Bi4TeSe5 (space group Cm) | PET-OMat-S+D3(BJ) (machine-learned potential) | bulk modulus B 35 GPa
GeSiO4 (space group Cmmm) | PBEsol | bulk modulus B 263 GPa
BaY2O4 (space group Fd-3m) | BEEF-vdW | bulk modulus B 101 GPa
MgZr3 (space group P-6m2, hexagonal) | EAM (force field) | bulk modulus B 92 GPa
PbSi6C7 (space group I-4m2, tetragonal) | PET-OMAD-S (machine-learned potential) | bulk modulus B 193 GPa
MgSnN2 (space group R3m) | PBEsol | bulk modulus B 122 GPa
Zr2Nb2CN (space group P2/m, monoclinic) | r²SCAN+D3(BJ) | bulk modulus B 196 GPa
CaCu2Sn (space group R-3m) | PBEsol | bulk modulus B 55 GPa
ZnP2 (space group Pna21, orthorhombic) | HSEsol+SOC | bulk modulus B 80 GPa; vs measured: ZnP2 (P43212): bulk modulus 63.6 GPa (by ultrasound, on a single crystal)
CsNa2BiBr6 (space group R3, rhombohedral) | PBEsol | bulk modulus B 13 GPa
CoSbTe (space group P213, cubic) | PBEsol | bulk modulus B 112 GPa
Sc2CuAl3 (space group R-3m, rhombohedral) | MACE-MPA-0 (machine-learned potential) | bulk modulus B 100 GPa
BaSrLaTaO6 (space group R3) | PBEsol | bulk modulus B 127 GPa
Cs2Na2HgP2 (space group R-3m, rhombohedral) | PET-OMat-S+D3(BJ) (machine-learned potential) | bulk modulus B 14 GPa
InAsO4 (space group I41/a, tetragonal) | PET-OMAD-S (machine-learned potential) | bulk modulus B 151 GPa
RbCaSbCl6 (space group P312, trigonal) | HISS+SOC | bulk modulus B 13 GPa
Rb2I2Br3Cl (space group R3m) | SG4 | bulk modulus B 8 GPa
BSeF (space group R3m, rhombohedral) | PET-MAD-S 1.6+D3(BJ) (machine-learned potential) | bulk modulus B 33 GPa
TlPbTeCl (space group R3m) | PBEsol | bulk modulus B 29 GPa
LaPdAl4Ge2 (space group R-3m, rhombohedral) | PBEsol | bulk modulus B 88 GPa
Ta2Ti3Ni (space group R-3m) | MACE-MPA-0 (machine-learned potential) | bulk modulus B 136 GPa
Co2InGe2 (space group P-3m1, trigonal) | PBEsol | bulk modulus B 135 GPa
Ga2AlAsTe3 (space group Cm, monoclinic) | PET-OMAD-S (machine-learned potential) | bulk modulus B 38 GPa
NaPbH (space group P21/m, monoclinic) | PBEsol | bulk modulus B 17 GPa
Mg2ZnCd2O5 (space group Imm2, orthorhombic) | PBEsol | bulk modulus B 116 GPa
ZrSn2O6 (space group P-31m, trigonal) | PET-OMAD-S (machine-learned potential) | bulk modulus B 187 GPa
YMg2SbO6 (space group R3) | SevenNet-0 (machine-learned potential) | bulk modulus B 142 GPa
YCu2As2 (space group P-3m1, trigonal) | PET-OMat-S (machine-learned potential) | bulk modulus B 89 GPa
Ca3Se2Te (space group P-3m1) | PBEsol | bulk modulus B 48 GPa
CdZn4S2Te3 (space group R3m) | Stillinger-Weber (force field) | bulk modulus B 75 GPa
LaSeO3F (space group P-1, triclinic) | PBEsol | bulk modulus B 38 GPa
BaCa4Te5 (space group C2/m, monoclinic) | r2SCAN | bulk modulus B 37 GPa